Compound & Space group & Case & Theory & Remark & Result & expt. \\
\hline
zinc-blende Si$_{0.5}$Ge$_{0.5}$ & - & +3.6% axial strain along [001] at fixed cross-section & PET-OMAD-S (machine-learned potential) & without LO-TO splitting & highest optical phonon frequency at Γ 390 cm⁻¹ & Si0.5Ge0.5 (diamond-type random alloy, Fd-3m): highest zone-centre phonon = 490 cm⁻¹ (film, 300 K, Raman scattering) \\
Ag5Ge & C2/m & - & PET-OMat-S (machine-learned potential) & - & bulk elastic modulus 82 GPa & - \\
Yb$_2$ScInO & P4/mmm & - & HSE & - & calculated E$_g$ 0.00 eV & - \\
CuIn$_4$Sb & C2/m & - & r²SCAN & doubtful: it includes the strain energy of another functional's geometry & heat of formation 0.07 eV per atom & - \\
La$_4$Lu$_3$ScO$_{12}$ & P-1 & - & HSE & - & volume 14.3 Å³ per atom & - \\
Sc3As2S & P-3m1 & - & HSE & - & elastic constant C$_{33}$ 163.8 GPa; elastic constant C$_{44}$ 77.47 GPa; Poisson's ratio (Voigt–Reuss–Hill average) 0.220; speed of sound (longitudinal, polycrystalline) 6.359 km s⁻¹; polycrystalline transverse sound velocity 3.811 km s⁻¹; θ$_D$ from the mean sound velocity 466.8 K & - \\
NbOFBr$_2$ & C2 & - & SevenNet-l3i5+D3(BJ) (machine-learned potential) & - & Voigt–Reuss–Hill shear modulus 7.59 GPa; Hill-averaged Young's modulus 19.74 GPa; Poisson's ratio (Voigt–Reuss–Hill average) 0.300 & - \\
HfVInC & P-3m1 & - & HSE & doubtful: it includes the strain energy of another functional's geometry & heat of formation -0.59 eV per atom & - \\
HfZrN2 & P4/mmm & - & vdW-DF3-opt1 & - & heat of formation -2.03 eV per atom & - \\
NaVCl$_6$ & R-3 & - & DFT-LDA & doubtful: it relaxed to a cell whose proportions differ from the given one's by over 8% & harmonic average of the effective mass of holes over crystal directions 1.066 m₀ & - \\
β-cristobalite silicon dioxide & I-42d & +3% strain applied along the [100] axis & r²SCAN & - & volume 15.6 Å³ per atom & unstrained SiO2 (P3221): volume = 12.56 Å³/atom (diffraction) \\
Ru$_2$PtAl$_3$ & Cmmm & - & HSE & - & θ$_D$ from the mean sound velocity 504.3 K & - \\
Sc2MgO4 & R3m & - & SCAN & doubtful: it includes the strain energy of another functional's geometry & heat of formation -3.57 eV per atom & - \\
RbB$_3$S$_5$ & P1 & same cell size and shape as KB$_3$S$_5$ & r²SCAN & without LO-TO splitting & highest optical phonon frequency at Γ 970 cm⁻¹ & - \\
InAlS$_3$ & R3m & (0001) in-plane biaxial strain of +0.75% & PBEsol on HSE06 bands with spin–orbit coupling & - & isotropically averaged electron mobility μ$_e$ at 300 K 183.9 cm²/(V s); directionally averaged electron mobility in the plane of the applied strain at T = 300 K 201.2 cm²/(V s); electron mobility μ$_e$ normal to the strain plane at 300 K 149.5 cm²/(V s) & - \\
MgYNi$_2$Bi$_2$ & P-3m1 & - & AM05 & - & DOS within ~0.2 eV of E$_F$ 0.420 states/eV per atom & - \\